{"compound": "C10H8N2S2", "space_group": "P2_1/c, #14", "method": "LDA", "theoretical E_g^dir [eV]": 2.861}
{"compound": "Sr2CuP2O8", "space_group": "C2/m, #12", "method": "rSCAN", "net spin moment [μB per atom]": 0.08}
{"compound": "MnIrCoSn", "space_group": "F-43m, #216", "method": "GGA-PBEsol", "mean atomic volume [Å^3/atom]": 14.2}
{"compound": "Cs3AuGe4", "space_group": "Pmmn", "method": "r²SCAN", "unit-cell edge length a [angstrom]": 7.262, "lattice parameter b [angstrom]": 13.15, "cell parameter along the c axis [angstrom]": 6.158, "ρ_calc [g cm⁻³]": 5.005, "average distance from each atom to its closest neighbor [angstrom]": 2.968, "experiment": "a = 7.179, b = 12.993, c = 6.122 Å (diffraction, on the paper's own axes)"}
{"compound": "NaAlSe2", "space_group": "I-42d, #122", "system": "-0.8% uniaxial strain along [110]", "method": "DD-PBE0", "theoretical band-gap energy [eV]": 4.27}
{"compound": "BeHgGeSe4", "space_group": "I-4, #82", "method": "PET-OMAD-S (machine-learned potential)", "C44 [GPa]": 33.27, "ν_H": 0.264, "aggregate compressional wave velocity V_P [km/s]": 3.502, "aggregate shear-wave velocity V_S [km/s]": 1.984, "Debye temperature from elastic constants [K]": 229.5}
{"compound": "Hf3GeN2", "space_group": "P63/mmc", "method": "r²SCAN", "E_form [eV atom⁻¹]": -1.49}
{"compound": "MgAg2Mn2O6", "space_group": "R-3, #148", "method": "HSE", "theoretical band-gap energy [eV]": 2.65}
{"compound": "Al2Ga3N3As2", "space_group": "C2, #5", "method": "HSE", "theoretical band-gap energy [eV]": 2.03}
{"compound": "MgIrAgIn", "space_group": "P-42m, #111", "method": "MACE-MPA-0 (machine-learned potential)", "mean atomic volume [Å^3/atom]": 17.4}
{"compound": "zinc aluminate", "space_group": "Cmcm, #63", "method": "LDA", "mean atomic volume [Å^3/atom]": 8.5, "experiment": "ZnAl2O4 (Fd-3m): volume 9.44 Å³/atom (diffraction)"}
{"compound": "PtCoO2", "space_group": "R-3m, #166", "system": "+3% uniaxial strain along [0001]", "method": "r²SCAN", "remark": "doubtful", "mean Fermi velocity ⟨v_F⟩ [10⁵ m/s]": 4.975}
{"compound": "C4H10Cl2N10Zn", "space_group": "C2/c, #15", "system": "at 4 GPa", "method": "r2SCAN+rVV10", "unit-cell edge length a [angstrom]": 12.48, "lattice parameter b [angstrom]": 8.932, "cell parameter along the c axis [angstrom]": 10.38, "ρ_calc [g cm⁻³]": 2.248, "average distance from each atom to its closest neighbor [angstrom]": 1.244, "shortest bond length from Zn to its first coordination sphere [angstrom]": 1.975, "experiment": "C4H10Cl2N10Zn (C2/c): a = 13.358, b = 9.694, c = 10.999 Å (single crystal, 120 K, single-crystal X-ray diffraction, on the paper's own axes)"}
{"compound": "Ga3Al4P6As", "space_group": "R3m, #160", "method": "optB88-vdW", "theoretical E_g^dir [eV]": 1.593}
{"compound": "LaY3Ag2", "space_group": "P4/mmm, #123", "system": "+1.2% uniaxial strain along [110]", "method": "SevenNet-l3i5 (machine-learned potential)", "strain energy [meV/atom]": 0.569, "uniaxial stress (+ tensile, − compressive) [GPa]": 0.543}
{"compound": "Ti4WMn5", "space_group": "P4/mmm, #123", "method": "LDA", "theoretical band-gap energy [eV]": 0.00}
{"compound": "GeSi2O6", "space_group": "C222, #21", "system": "-0.8% biaxial strain in the (001) plane", "method": "r²SCAN", "unit-cell edge length a [angstrom]": 5.078, "lattice parameter b [angstrom]": 8.953, "cell parameter along the c axis [angstrom]": 5.713, "ρ_calc [g cm⁻³]": 2.874, "average distance from each atom to its closest neighbor [angstrom]": 1.621, "shortest bond length from Si to its first coordination sphere [angstrom]": 1.604}
{"compound": "GaAl3PAs3", "space_group": "P3m1, #156", "method": "GGA-PBEsol", "E_form [eV atom⁻¹]": -0.43}
{"compound": "Sb4TeSe3Cl4", "space_group": "P3m1, #156", "system": "-0.8% biaxial strain in the (0001) plane", "method": "r2SCAN+D3(BJ)", "mean atomic volume [Å^3/atom]": 29.2}
{"compound": "hafnium oxysulfide", "space_group": "P2_13, #198", "system": "-3% uniaxial strain along [001]", "method": "GGA-PBEsol", "remark": "without LO-TO splitting", "highest phonon wavenumber at q = 0 (without LO–TO splitting) [1/cm]": 612}
{"compound": "Fe2RuB3", "space_group": "R32, #155", "method": "HISS", "DOS within ~0.2 eV of E_F [states/eV per atom]": 0.236}
{"compound": "alpha-AgGaO2", "space_group": "R-3m", "system": "-0.8% uniaxial strain along [0001]", "method": "DSH", "theoretical E_g^dir [eV]": 4.084, "experiment": "unstrained AgGaO2 (Pna21): band gap 2.19 eV (powder)"}
{"compound": "Pd4Ag5", "space_group": "C2/m", "system": "-0.75% biaxial strain in the (001) plane", "method": "PET-MAD-S 1.6 (machine-learned potential)", "strain energy [meV/atom]": 0.974, "average of the two in-plane principal stresses (tension taken as positive) [GPa]": -1.295}
{"compound": "Ga2B2N3As", "space_group": "P3m1, #156", "system": "at 4 GPa", "method": "HSE", "theoretical band-gap energy [eV]": 0.00}
{"compound": "Fe5Te4", "space_group": "I4/m, #87", "method": "HSE", "remark": "doubtful: it includes the strain energy of another functional's geometry", "E_form [eV atom⁻¹]": -0.10}
{"compound": "strontium iodide", "space_group": "R-3m, #166", "method": "PBE0", "theoretical band-gap energy [eV]": 5.77}
{"compound": "half-Heusler TiPtGe", "space_group": "F-43m", "system": "-0.75% uniaxial strain along [110]", "method": "TASK", "remark": "doubtful", "m_e* [m_e]": 0.58}
{"compound": "Cu2InGaSe4", "space_group": "I-4, #82", "method": "r²SCAN", "E_form [eV atom⁻¹]": -0.47}
{"compound": "Cr2HfZr2S8", "space_group": "C2/m", "method": "OFR2", "remark": "doubtful: it includes the strain energy of another functional's geometry", "E_form [eV atom⁻¹]": -1.37}
{"compound": "hR3-calcium disilicide", "method": "LDA", "DOS within ~0.2 eV of E_F [states/eV per atom]": 0.282, "mean Fermi velocity ⟨v_F⟩ [10⁵ m/s]": 4.149, "G_H [GPa]": 50.67, "aggregate Young's modulus Y (VRH) [GPa]": 121.9, "C11 [GPa]": 138.5, "C12 [GPa]": 42.70}
{"compound": "TiW2Mn", "space_group": "P4/nmm, #129", "method": "SevenNet-l3i5 (machine-learned potential)", "C44 [GPa]": 55.71, "ν_H": 0.392, "aggregate compressional wave velocity V_P [km/s]": 4.642, "aggregate shear-wave velocity V_S [km/s]": 1.959, "Debye temperature from elastic constants [K]": 268.1}
{"compound": "BaCo2Si2", "space_group": "I4/mmm", "method": "GGA-PBEsol", "DOS within ~0.2 eV of E_F [states/eV per atom]": 0.378}